[DFT (r2SCAN)] Li2Bi(CO3)(PO4) (P21): mean Bader effective charge QB of Li = 0.91 e, mean Bader effective charge QB of Bi = 2.12 e, mean Bader effective charge QB of C = 2.35 e, mean Bader effective charge QB of P = 3.87 e, mean Bader effective charge QB of O = -1.45 e
[DFT (r2SCAN)] MgRhIrGe (F-43m): colour parameter L* = 75, CIE 1976 a* coordinate = 0.00, colour coordinate b* = 1, C* (CIELAB color) = 1
[DFT (r2SCAN)] FeSn2 (iron distannide) (Fm-3m): colour parameter L* = 81, CIE 1976 a* coordinate = -1, colour coordinate b* = -4, C* (CIELAB color) = 4
[DFT (r2SCAN)] Sc6Cu5Ga (Cmmm): mean Sc Bader volume = 11.7 Å^3, mean Cu Bader volume = 22.4 Å^3, mean Ga Bader volume = 25.1 Å^3
[r²SCAN+rVV10 shifted to the HSE06 gap] Cs3SbO4 (Pnma): long-wavelength refractive index = 1.72, high-frequency dielectric constant = 2.94, refractive index n (λ = 589 nm) = 1.74, birefringence Δn at long wavelengths = 0.012, double refraction for 589 nm light = 0.013, V-number = 37
[DFT (r2SCAN)] Mo2OsB2 (Pnnm): elastic stiffness constant C44 = 229 GPa, elastic stiffness constant C55 = 225 GPa, elastic stiffness constant C66 = 107 GPa
[DFT (r2SCAN)] Co (cobalt) (Fm-3m): plasma frequency = 8.00 eV, root-mean-square Fermi velocity = 6.55 ×10⁵ m/s, ρ0 × λ = 5.84 ×10⁻¹⁶ Ω m², spin polarization of the current = 36 %; vs experimental value: Co (P63/mmc): plasma energy = 3.97 eV (Drude fit by eye to infrared optical constants), product of resistivity and mean free path = 12.2 10⁻¹⁶ Ω m² (film, by Fuchs' model, Fuchs-Sondheimer fit of resistivity against thickness)
[DFT (r2SCAN)] LaSc2Ru (P4/mmm): wavelength of the reflectance dip = 430 nm, dip reflectivity R_dip = 43 %